First-principles data

We ran PBEsol on phi-AgIn2 ((001) plane strained biaxially by +1%, remaining dimensions unchanged) and found that its intrinsic resistivity at 300 K is 11.1 micro-ohm cm.

We ran PBEsol on NiAs-type NiS and found that its intrinsic resistivity at 300 K is 40.8 micro-ohm cm.

We ran PBEsol on delta′-NbN ((0001) plane strained biaxially by +2%, remaining dimensions unchanged) and found that its intrinsic resistivity at 300 K is 16.7 micro-ohm cm. As measured, unstrained NbN (phase not stated) has a resistivity of 60 μΩ cm (293 K).

When tetragonal Ta2Si (I4/mcm) (+3% biaxial strain parallel to (110)) is calculated with r2SCAN, the intrinsic resistivity at 300 K is 45.8 micro-ohm cm. When unstrained Ta2Si (C16, I4/mcm) is measured, the resistivity is 124 μΩ cm.

When rhombohedral AlZrC2 (R-3m) (constrained to the HfZrC2 lattice) is calculated with PBEsol, the intrinsic resistivity at 300 K is 32.3 micro-ohm cm.

We ran PBEsol on B2 RuGa (Pm-3m) (at p = 6 GPa) and found that its intrinsic resistivity at 300 K is 9.8 micro-ohm cm.

When cubic Pt7Cu (Fm-3m) is calculated with r2SCAN, the intrinsic resistivity at 300 K is 10.0 micro-ohm cm.

When tetragonal ZrH2 (at p = 16 GPa) is calculated with PBEsol, the intrinsic resistivity at 300 K is 8.8 micro-ohm cm.

We ran r2SCAN on NbMo (Pm-3m) and found that its intrinsic resistivity at 300 K is 4.5 micro-ohm cm.

When trigonal BaSi2 (P-3m1) (constrained to the CaSi2 lattice) is calculated with PBEsol, the intrinsic resistivity at 300 K is 21.1 micro-ohm cm.

When orthorhombic LiMg (Cmme) (superlattice, 2/2 stacking) is calculated with PBEsol, the intrinsic resistivity at 300 K is 6.5 micro-ohm cm.

When bct In (-1.2% strain applied along the [100] axis) is calculated with PBEsol, the intrinsic resistivity at 300 K is 7.7 micro-ohm cm. Experimentally, unstrained In (I4/mmm) has a resistivity of 8.4 μΩ cm (273 K, pure, annealed).

We ran PBEsol on fcc Cu (at p = 4 GPa) and found that its intrinsic resistivity at 300 K is 1.6 micro-ohm cm. When Cu (Fm-3m) at ambient pressure is measured, the resistivity is 1.673 μΩ cm (DC).

When orthorhombic CaGe (Cmcm) is calculated with PBEsol, the intrinsic resistivity at 300 K is 33.5 micro-ohm cm.

We ran PBEsol on AuIn2 (Fm-3m) (-0.5% uniaxial strain along [001]) and found that its intrinsic resistivity at 300 K is 7.8 micro-ohm cm. As measured, unstrained AuIn2 (Fm-3m) has a resistivity of 6.3 μΩ cm (273 K).

We ran r2SCAN on fcc Al and found that its intrinsic resistivity at 300 K is 2.1 micro-ohm cm. In the lab, it shows a resistivity of 2.6 μΩ cm (293 K).

When tetragonal CuAl3 (I4/mmm) is calculated with PBEsol, the intrinsic resistivity at 300 K is 4.8 micro-ohm cm.

We ran PBEsol on cubic Rb (Im-3m) (+1.6% biaxial strain parallel to (111)) and found that its intrinsic resistivity at 300 K is 15.6 micro-ohm cm. As measured, unstrained Rb (bcc, Im-3m) has a resistivity of 13.1 μΩ cm (298 K).

We ran PBEsol on PtRu3 (Pmmm) and found that its intrinsic resistivity at 300 K is 10.4 micro-ohm cm.

When cubic TaWVRu (F-43m) is calculated with r2SCAN, the intrinsic resistivity at 300 K is 15.0 micro-ohm cm.

We ran PBEsol on B2 RuAl (Pm-3m) (at 2.5 GPa) and found that its intrinsic resistivity at 300 K is 6.5 micro-ohm cm. Experimentally, RuAl (Pm-3m) at ambient pressure has a resistivity of 14.3 μΩ cm (polycrystal, 300 K, van der Pauw).

We ran PBEsol on tetragonal Pt2Si (I4/mmm) (at p = 6 GPa) and found that its intrinsic resistivity at 300 K is 4.0 micro-ohm cm. As measured, Pt2Si (I4/mmm) has a resistivity of 35.2 μΩ cm (film, 295 K, four-point probe).

When rock-salt TiN (Fm-3m) (at 6 GPa) is calculated with PBEsol, the intrinsic resistivity at 300 K is 12.9 micro-ohm cm. Experiment gives TiN (face-centred cubic, Fm-3m) at ambient pressure a resistivity of 25 μΩ cm (298 K).

When trigonal TaNbGe (P3m1) is calculated with r2SCAN, the intrinsic resistivity at 300 K is 24.9 micro-ohm cm.

We ran PBEsol on AlB2-type ZrB2 (P6/mmm) (at p = 2.5 GPa) and found that its intrinsic resistivity at 300 K is 4.6 micro-ohm cm. In experiments on ZrB2 (P6/mmm) at ambient pressure, the resistivity is 9.2 μΩ cm (298 K).

We ran r2SCAN on AgAl3 (I4/mmm) and found that its intrinsic resistivity at 300 K is 5.9 micro-ohm cm.

When alpha-Ca (-4.5% biaxial strain parallel to (001)) is calculated with r2SCAN, the intrinsic resistivity at 300 K is 7.6 micro-ohm cm. Experiment gives unstrained Ca (Fm-3m) a resistivity of 3.45 μΩ cm (given as electrical conductivity).

When fcc Na is calculated with PBEsol, the intrinsic resistivity at 300 K is 3.4 micro-ohm cm. When Na (Im-3m) is measured, the resistivity is 4.35 μΩ cm (273 K).

When LiAlSi (P4/nmm) is calculated with PBEsol (remark: doubtful), the intrinsic resistivity at 300 K is 80.8 micro-ohm cm.

We ran r2SCAN on D022 TiAl3 (+1.5% biaxial strain parallel to (001)) and found that its intrinsic resistivity at 300 K is 11.3 micro-ohm cm. As measured, TiAl3 (I4/mmm) has a resistivity of 20 μΩ cm (film, approximate value).

When trigonal TiNbN (P3m1) is calculated with r2SCAN, the intrinsic resistivity at 300 K is 33.6 micro-ohm cm.

When L12 LuAl3 (Pm-3m) is calculated with r2SCAN, the intrinsic resistivity at 300 K is 7.0 micro-ohm cm.